First-principles data

Ti3Pd4 (space group I4/mmm)
functional: DFT (r2SCAN)
cell volume per atom: 15.5 Å3/atom

barium boride (BaB₆) (space group Pm-3m)
functional: hybrid DFT (HSE06)
cell volume per atom: 11.0 Å3/atom
experiment: volume = 11.11 Å³/atom (diffraction)

YScGaN₃ (space group Imm2), at a pressure of 10 GPa
functional: PET-MAD-S 1.6+D3(BJ) (machine-learned potential)
cell volume per atom: 11.3 Å3/atom

Pd₄Ir₄Si₃Ge (space group I4mm)
functional: HISS
cell volume per atom: 15.0 Å3/atom

Cr3Si-type triniobium aluminide
functional: MS1
cell volume per atom: 17.3 Å3/atom

Ni₅CuSi₄ (space group P4/mmm)
functional: N12
cell volume per atom: 11.2 Å3/atom

Cr₂TaNbC₄ (space group P2/m)
functional: MACE-MPA-0 (machine-learned potential)
cell volume per atom: 9.8 Å3/atom

MgCdZn2S4 (space group I-42m)
functional: PET-OMAD-S (machine-learned potential)
cell volume per atom: 21.3 Å3/atom

Ba₄Ni (space group Fdd2), under biaxial strain of +1% in the (001) plane
functional: DFT (r2SCAN)
cell volume per atom: 52.4 Å3/atom

lanthanum trichloride (LaCl₃) (space group P6₃/mmc)
functional: SevenNet-0 (machine-learned potential)
cell volume per atom: 24.7 Å3/atom

C₂₄H₁₈N₆ (space group P-1)
functional: HSE06+D3
cell volume per atom: 10.0 Å3/atom
experiment: volume = 10.20 Å³/atom (298 K, diffraction)

CaWSe4 (space group P2/c)
functional: PET-MAD-S 1.6 (machine-learned potential)
cell volume per atom: 25.2 Å3/atom